DFT results

When Zn3Ga2Se6 (space group R3) (-1% biaxial strain in the (10-10) plane) is calculated with PET-MAD-S 1.6 (machine-learned potential), the strain energy is 1.461 meV atom⁻¹ and the mean biaxial stress (tension positive) is -0.970 GPa.

We ran PET-OMat-S (machine-learned potential) on ordered Sn0.375Ge0.375Si0.25 (space group #160) and found that its frequency of the lowest Γ-point optical mode (negative values denote imaginary frequencies) is 28.45 cm^-1.

We ran SevenNet-l3i5 (machine-learned potential) on Y2Pd5Si2 (space group P4/mmm) and found that its volume is 17.6 Å³ per atom.

When RbKTiCl6 (space group I-4) is calculated with DFT (PBEsol), the K_0 is 14 GPa.

We ran DFT (LDA) on Mn3PtPdNi7 (space group Pmmm) and found that its electronic density of states near the Fermi level (within about 0.4 eV) is 1.224 states/eV per atom, its spin polarization ratio near the Fermi energy is 21.62 % and its largest single-site spin moment (m_max) is 3.084 μB.

When TaPt (space group #221) is calculated with SCAN, the calculated band gap E_g is 0.00 eV. Experiment gives TaPt (phase not stated) a band gap of 0 eV (a metal, no gap).

We ran PBE0 on Sc2O3 (space group #60) (cell parameters taken from In2O3) and found that its calculated minimum direct band gap is 6.060 eV. As measured, unstrained Sc2O3 (Ia-3) has a band gap of 6.3 eV.

When TaIrCo4 (space group #216) (-0.75% (001) biaxial strain) is calculated with DFT (LDA) (remark: doubtful), the magneto-crystalline anisotropy energy per atom (positive values indicate an easy axis) is -0.006 meV atom⁻¹, the E_MCA/V (easy axis positive) is -0.089 MJ/m³, the orbital magnetic moment μ_L of the most magnetic species is 0.038 μB, the strain energy is 1.893 meV atom⁻¹ and the mean biaxial stress (tension positive) is -3.754 GPa.

We ran DD-r²SCANH on Cu2InBTe4 (space group #82) and found that its calculated minimum direct band gap is 1.494 eV.

When CaMgAg3AuIn2 (space group R3m) (R3m order with 17% unlike pairs) is calculated with SevenNet-0 (machine-learned potential), the volume is 21.0 Å³ per atom.

When KAg2PCl6 (space group #146) is calculated with r²SCAN+D3(BJ), the crystal density is 2.717 g/cc, the mean NN distance is 2.368 angstrom, the unit-cell parameter a is 7.271 angstrom and the mean distance between the potassium site and the 3 closest atoms is 2.989 angstrom.

We ran SevenNet-l3i5 (machine-learned potential) on Y2CoPt (space group #123) (cell parameters taken from Y2CoNi) and found that its K_0 is 115 GPa.

When NaHCl2 (space group #58) (+1.5% uniaxial strain parallel to [010]) is calculated with DFT (r2SCAN), the calculated minimum direct band gap is 6.419 eV.

When RaCrF6 (space group #166) (cell parameters taken from RaMoF6) is calculated with hybrid DFT (HSE06), the largest single-site spin moment (m_max) is 2.020 μB.

We ran hybrid DFT (HSE06) on ordered Hf0.5Zr0.5Fe2 (space group #216) (-2% uniaxial strain parallel to [001]) and found that its electronic density of states near the Fermi level (within about 0.2 eV) is 0.385 states/eV per atom, its spin polarization ratio near the Fermi energy is 18.09 % and its largest single-site spin moment (m_max) is 2.745 μB.

We ran PET-OMat-S (machine-learned potential) on MnCo2Ni (space group #123) and found that its frequency of the lowest Γ-point optical mode (negative values denote imaginary frequencies) is 188.8 cm^-1.

When MoP2 (space group #36) is calculated with DFT (r2SCAN), the unit-cell parameter a is 3.162 angstrom, the lattice constant b is 11.20 angstrom, the lattice constant c is 5.002 angstrom, the crystal density is 5.923 g/cc, the mean NN distance is 2.267 angstrom and the shortest Mo nearest-neighbour distance is 2.481 angstrom. Measurements on MoP2 (Cmc21) find a = 3.13, b = 11.12 Å (single crystal, single-crystal X-ray diffraction, on the paper's own axes).

When W6CoPtNi4 (space group #38) (ε_biax = -4.5% in the (100) plane, all other strains zero) is calculated with hybrid DFT (HSE06), the calculated band gap E_g is 0.00 eV.

We ran DFT (r2SCAN) on V3Se (space group #121) and found that its unit-cell parameter a is 9.596 angstrom, its lattice constant c is 4.737 angstrom, its crystal density is 7.060 g/cc, its mean NN distance is 2.432 angstrom, its shortest Se nearest-neighbour distance is 2.452 angstrom and its distance from Se to its farthest first-shell neighbor is 2.485 angstrom.

We ran optB86b-vdW on Mo4NiGaS8 (space group #216) and found that its electronic density of states near the Fermi level (within about 0.4 eV) is 0.467 states/eV per atom.

When Ag15P4S16Cl3 (space group #220) (-1.5% (110) biaxial strain) is calculated with PET-OMAD-S (machine-learned potential) (remark: doubtful: the cells may differ in a second way, such as a distortion that only some of them made, so their differences needn't come from the stated change), the strain energy is 0.420 meV atom⁻¹ and the mean biaxial stress (tension positive) is -0.413 GPa.

When NbMn8Co3 (space group #156) is calculated with vdW-DF-C09, the electronic density of states near the Fermi level (within about 0.4 eV) is 1.322 states/eV per atom, the spin polarization ratio near the Fermi energy is 5.50 % and the largest single-site spin moment (m_max) is 1.195 μB.

When CB4Cl6O (space group R3m) (+4.5% shear strain between [11-20] and [0001]) is calculated with GLLB-SC (remark: doubtful), the m_e* is 3.52 m0.

When NpAlGa (space group P6/mmm) (+3.6% biaxial strain in the (0001) plane) is calculated with TM, the electronic density of states near the Fermi level (within about 0.4 eV) is 1.210 states/eV per atom, the spin polarization ratio near the Fermi energy is 32.53 % and the largest single-site spin moment (m_max) is 3.843 μB.